Compound & Space group & Case & Functional & Remark & Volume [Å^3/atom] & experiment \\
\hline
Ir5NiZn6B3 & Cmcm & - & DFT-PBE & - & 12.7 & - \\
As$_{3}$Se$_{2}$S & P$\bar{3}$m1, no. 164 & - & PET-MAD-S 1.6 (machine-learned potential) & - & 20.5 & - \\
ZrWTe8 & P422 & - & DFT-PBEsol & - & 28.9 & - \\
tetragonal MoO$_{2}$ & - & - & MACE-MPA-0 (machine-learned potential) & - & 12.2 & volume 11.02 Å³/atom (diffraction) \\
RbLiTa2O6 & Fm-3m & - & DFT-PBEsol & - & 12.6 & - \\
Mg$_{6}$Sb$_{3}$As & R$\bar{3}$m, no. 166 & - & DFT-PBEsol & - & 27.3 & - \\
PdNi$_{3}$ & Cmmm, no. 65 & under uniaxial strain of +0.5% in the [001] direction & MEAM (force field) & - & 12.2 & - \\
Ta$_{3}$Sn & Pm$\bar{3}$m, no. 221 & - & PET-OMat-S (machine-learned potential) & - & 18.9 & Ta3Sn (Pm-3n): volume 18.36 Å³/atom (diffraction) \\
AlGa$_{3}$O$_{6}$ & Cm, no. 8 & under uniaxial strain of +2% in the [001] direction & DFT-PBE & - & 10.7 & - \\
NbTe$_{2}$ & Pa$\bar{3}$, no. 205 & - & PET-OMat-S (machine-learned potential) & - & 27.7 & NbTe2 (C2/m): volume 26.20 Å³/atom (diffraction) \\
β-Sn$_{3}$N$_{4}$ & - & - & SevenNet-l3i5 (machine-learned potential) & - & 17.4 & - \\
TiZr$_{2}$TaSe$_{8}$ & C2/m, no. 12 & biaxially strained by -0.75% in the (100) plane & GFN1-xTB (tight binding) & doubtful: it relaxed to a cell whose proportions differ from the given one's by over 8% & 21.1 & - \\
GeSnC$_{2}$ & R3m, no. 160 & - & PET-OMat-S (machine-learned potential) & - & 14.8 & - \\
MnTe & Fm$\bar{3}$m, no. 225 & biaxially strained by +0.5% in the (111) plane & RPBE & not the ground state & 25.6 & unstrained MnTe (P63/mmc): volume 26.62 Å³/atom (diffraction) \\
ThGeS & I4/mmm, no. 139 & - & PET-MAD-S 1.6 (machine-learned potential) & - & 22.4 & volume 22.18 Å³/atom (diffraction) \\
AsF$_{5}$ & I4/m, no. 87 & - & PBE+D3(BJ) & doubtful & 13.7 & AsF5 (P63/mmc): volume 15.42 Å³/atom (diffraction) \\
Ba$_{4}$As$_{3}$ & I$\bar{4}$3d, no. 220 & - & PBE+D4 & - & 35.7 & - \\
Rh & - & 2.5 GPa & GFN1-xTB (tight binding) & - & 14.0 & Rh (Fm-3m) at ambient pressure: volume 13.75 Å³/atom (diffraction) \\
argutite (GeO$_{2}$) & - & - & DFT-r2SCAN & - & 9.3 & volume 9.20 Å³/atom (diffraction) \\
Hf$_{3}$ZrO$_{8}$ & P$\bar{4}$m2, no. 115 & biaxially strained by +0.8% in the (100) plane & DFT-PBEsol & - & 11.1 & - \\
tetragonal GeS$_{2}$ & I$\bar{4}$2d, no. 122 & - & r2SCAN+D3(BJ) & - & 23.3 & volume 22.88 Å³/atom (diffraction) \\
TiNbN$_{2}$ & P4/mmm, no. 123 & - & PET-OMAD-S (machine-learned potential) & - & 10.0 & - \\
W$_{2}$MoO$_{9}$ & Cmmm, no. 65 & biaxially strained by +3.6% in the (001) plane & PET-OMat-S (machine-learned potential) & - & 16.6 & - \\
Zr5CN4 & C2/m & +2% biaxial strain in the (001) plane & DFT-PBE & - & 12.8 & - \\